{"compound": "rhombohedral ScFeCo₂", "space_group": "#166", "method": "r2SCAN meta-GGA", "volume per atom [Å3/atom]": 13.6}
{"compound": "rhombohedral LiTlHg₂I₆", "space_group": "#148", "method": "r2SCAN+rVV10", "volume per atom [Å3/atom]": 39.7}
{"compound": "orthorhombic Ru₅Rh₃", "space_group": "#25", "method": "r2SCAN meta-GGA", "volume per atom [Å3/atom]": 13.6}
{"compound": "CoPdSb6", "space_group": "C2/m", "method": "r2SCAN+rVV10", "volume per atom [Å3/atom]": 24.7}
{"compound": "monoclinic K₃InNp₂S₆", "space_group": "#12", "method": "r2SCAN+rVV10", "volume per atom [Å3/atom]": 26.1}
{"compound": "Rh2MnIn", "space_group": "P4/mmm", "method": "r2SCAN meta-GGA", "volume per atom [Å3/atom]": 15.3}
{"compound": "tetragonal HfPtAu", "space_group": "#129", "method": "r2SCAN meta-GGA", "volume per atom [Å3/atom]": 17.8}
{"compound": "monoclinic ZrSbS₄", "space_group": "#12", "method": "r2SCAN+rVV10", "volume per atom [Å3/atom]": 23.4}
{"compound": "Ca2Pt4AgSb3", "space_group": "P-4m2", "method": "r2SCAN meta-GGA", "volume per atom [Å3/atom]": 21.9}
{"compound": "Y3Ir2Ge4", "space_group": "C2/m", "method": "r2SCAN meta-GGA", "volume per atom [Å3/atom]": 19.8}
{"compound": "atacamite copper oxychloride", "method": "r2SCAN+U", "volume per atom [Å3/atom]": 10.5, "measured": "volume = 10.49 Å³/atom (diffraction)"}
{"compound": "trigonal LiYPd₂Ge₂", "space_group": "#164", "method": "r2SCAN meta-GGA", "volume per atom [Å3/atom]": 17.3}
{"compound": "monoclinic Ni₃Rh₂Pt₄", "space_group": "#12", "method": "r2SCAN meta-GGA", "volume per atom [Å3/atom]": 13.6}
{"compound": "CuZn13", "space_group": "C2/m", "method": "r2SCAN meta-GGA", "volume per atom [Å3/atom]": 14.1}
{"compound": "orthorhombic Zr₆AgZn₅", "space_group": "#71", "method": "r2SCAN meta-GGA", "volume per atom [Å3/atom]": 18.7}
{"compound": "hexagonal CrVS₄", "space_group": "#187", "method": "r2SCAN+rVV10", "volume per atom [Å3/atom]": 17.4}